First-principles data

tetragonal BaAl2Se4 in I422, #97; PET-OMat-S+D3(BJ) (machine-learned potential); lowest optical phonon at the zone centre (negative if imaginary) 26.34 cm⁻¹; mean lattice thermal conductivity at 300 K 2.229 W/(m K); lattice thermal conductivity across the c axis at 300 K 1.366 W/(m K); lattice thermal conductivity along the c axis at 300 K 3.954 W/(m K); mean lattice thermal conductivity at 300 K with a single isotope of each element 2.256 W/(m K)
rhombohedral MgLa2HfO6 in R-3, #148; GGA-PBEsol; lowest optical phonon at the zone centre (negative if imaginary) -60.40 cm⁻¹; mean electronic relative permittivity 4.750; long-wavelength refractive index (mean over directions) 2.180; birefringence (extraordinary less ordinary index) -0.102
monoclinic Zn7Se2S4Te in Cm, #8; HSE06; highest zone-centre vibration of the computed cell 324.5 cm⁻¹; energy of mixing from Zn7Se6Te and Zn7S6Te in the Imm2 structure 5.337 meV/atom
AgIn2NiBiSb in C2; HSE06; density of states within about 0.4 eV of the Fermi level 0.376 states/eV per atom; energy of mixing from AgIn2NiBi2 and AgIn2NiSb2 in the F222 structure -2.371 meV/atom
triclinic RbVOBr3Cl in P1, #1; r²SCAN (remark: doubtful); hole mass (harmonic mean over directions) 2.453 m_e
ε-Fe, +0.75% biaxial strain in the (11-20) plane; LDA; calculated band gap 0.00 eV; vs experimental value: unstrained Fe (Im-3m): band gap = 0 eV (a metal, no gap)
trigonal Hf3S4Se2 in P31m, #157; rVV10; bulk modulus 38 GPa
cubic Li2MgIn in Fm-3m, #225; PET-OMAD-S (machine-learned potential); energy of formation -0.26 eV/atom
rhombohedral perovskite LaAlO3; RPA@r2SCAN; energy of formation -3.64 eV/atom; vs experimental value: formation enthalpy = -3588 kJ/mol for La2Al2O6 (298 K)
tetragonal TiGeO4 in I-4m2, #119, -3.6% biaxial strain in the (110) plane, other dimensions held; r²SCAN; calculated band gap 2.83 eV
monoclinic Na3La2AcTe6 in C2/m, #12; GGA-PBEsol; bulk modulus 28 GPa
monoclinic BiSbO4 in Cm, #8; GGA-PBEsol; static permittivity 17.9; vs experimental value: BiSbO4 (C2/c): static permittivity = 19.3 (powder, microwave dielectric measurement)
tetragonal Ag2AlBSe4 in I-4, #82; GGA-PBEsol; lattice constant a 5.759 Å; lattice constant c 10.27 Å; density 5.553 g/cm³; mean distance to the nearest neighbour 2.247 Å; mean distance from Se to its nearest neighbour 2.070 Å
SrPdAs in P63/mmc; GGA-PBEsol (remark: without LO-TO splitting); top optical phonon 230 cm-1
monoclinic Sr2P2O7 in C2/m, #12; optB88-vdW; hole mass (harmonic mean over directions) 2.610 m_e
orthorhombic La4SeS3F4 in Fmm2, #42; DD-r2SCANH+SOC; calculated band gap 2.95 eV
monoclinic Ba2SrCdS4 in P2/m, #10; r2SCAN+SOC; volume 28.2 Å³/atom
trigonal CrTiSi3C5 in P3m1, #156, -0.5% biaxial strain in the (0001) plane; r2SCANh; volume 11.0 Å³/atom
cubic W3Ge in Pm-3n, #223, on the lattice of Cr3Ge; SevenNet-l3i5 (machine-learned potential) (remark: without LO-TO splitting); top optical phonon 450 cm-1
monoclinic MnSnNi10 in C2/m, #12; SOGGA; volume 11.1 Å³/atom
full-Heusler Co2FeAl; optB88-vdW; net moment 1.23 μB/atom; vs experimental value: saturation moment per atom = 1.3 μB (Heusler, polycrystal, 4.2 K, SQUID magnetometry)
tetragonal BaRhCoP2 in I-4m2, #119, on the lattice of BaRhCoAs2; r²SCAN (remark: without LO-TO splitting); top optical phonon 363 cm-1
orthorhombic In2SSe2 in Imm2, #44; TASK; calculated smallest direct gap 2.026 eV
trigonal Pd3AgCu2 in P-3m1, #164; MACE-MPA-0 (machine-learned potential); elastic constant C44 41.71 GPa; Poisson's ratio (Hill average) 0.337; longitudinal speed of sound in a polycrystal 4.421 km/s; transverse speed of sound in a polycrystal 2.194 km/s; elastic Debye temperature 298.6 K